monoclinic BiVS4 (space group P2/m), (100) in-plane biaxial strain of +2% by PBE+D3(BJ) (remark: doubtful) -> max. atomic spin moment m_s 0.312 μB
monoclinic PdNi3Sn4 (space group Pm) by GGA-PBEsol -> cell volume per atom 17 Å³/atom
trigonal Ti2CrN3 (space group P-3m1), ε_[0001] = +3%, uniaxial by SevenNet-0 (machine-learned potential) -> strain energy per atom 5.099 meV atom⁻¹, uniaxial stress σ (positive in tension) 5.422 GPa
orthorhombic WMoGe2Si2 (space group Amm2), (001) in-plane biaxial strain of +0.5% by PET-MAD-S 1.6 (machine-learned potential) -> cell volume per atom 14 Å³/atom
NbWS2Se2, two-dimensional structure by GGA-PBE (remark: doubtful: it includes the strain energy of another functional's geometry) -> enthalpy of formation -0.8 eV per atom
monoclinic Sn3Ge2SiN8 (space group Pm) by revTPSS (remark: doubtful) -> orientationally averaged effective hole mass (harmonic average) 1.621 m_0
tetragonal Sr2TiNbO6 (space group P4/mmm), (001) in-plane biaxial strain of -1% by PET-OMat-S (machine-learned potential) -> cell volume per atom 13 Å³/atom
CoAgCu2 (space group R3m) by GGA-PBE -> calculated VBM–CBM gap 0.0 eV
β-SbO2 by GGA-PBEsol -> calculated smallest valence-to-conduction band gap at the same k-point 2.283 eV [measured: SbO2 (Pna21): band gap 3.26 eV (powder, UV-vis absorption at room temperature)]
Nb3VC2 (space group P3m1), +1.2% shear strain between [0001] and [11-20] by PET-OMat-S (machine-learned potential) -> strain energy per atom 0.301 meV atom⁻¹, τ 0.655 GPa
orthorhombic AgThCuS3 (space group Cmcm), same cell size and shape as KThCuS3 by r²SCAN (remark: doubtful) -> orientationally averaged effective hole mass (harmonic average) 1.006 m_0
tetragonal Hg4ZnS5 (space group I-4m2) by Stillinger-Weber (force field) -> cell volume per atom 24 Å³/atom
orthorhombic Ba2TiPbO6 (space group Amm2), (001) in-plane biaxial strain of +1.5% by r²SCAN (remark: doubtful) -> orientationally averaged effective hole mass (harmonic average) 0.830 m_0
monoclinic Cd3HgTe4 (space group Pm), ε_[010] = -1.5%, uniaxial by GGA-PBE (remark: doubtful: the gap is so narrow that the bands may be inverted) -> orientationally averaged effective hole mass (harmonic average) 0.071 m_0
Cd5S2Se2Te (space group I-4m2), -1.5% uniaxial strain along [001] by Stillinger-Weber (force field) -> strain energy per atom 1.267 meV atom⁻¹, uniaxial stress σ (positive in tension) -0.970 GPa
orthorhombic FeVO4 (space group Cmmm) by PET-OMat-S (machine-learned potential) -> cell volume per atom 10 Å³/atom [measured: FeVO4 (Cmcm): volume 11.86 Å³/atom (diffraction)]